orthorhombic Zn$_{3}$MgO$_{4}$ (Pmn2$_{1}$, no. 31) | hybrid DFT (HSE06) | theoretical least direct gap 3.19 eV | density 4.96 g/cm³ | energy above competing phases 18 meV/atom [lab value: Mg0.25Zn0.75O (alloy, wurtzite, P63mc): band gap = 3.8 eV (film, 300 K, optical absorption)]
Ho<sub>4</sub>PdZn<sub>3</sub> (P4/mmm) | r2SCAN, harmonic | top of the phonon spectrum by r2SCAN 150 cm⁻¹ | lowest phonon among the waves that double the cell (negative if imaginary) by r2SCAN 23 cm⁻¹ | ratio of the lowest phonon gap's upper edge to its lower (1 if there is no gap) by r2SCAN 1 | root-mean-square displacement of Zn along one axis at 0 K by r2SCAN 0.0507 Å | mean frequency of Zn's vibrations by r2SCAN 113 cm⁻¹ | mean force constant of Zn by r2SCAN 53 N/m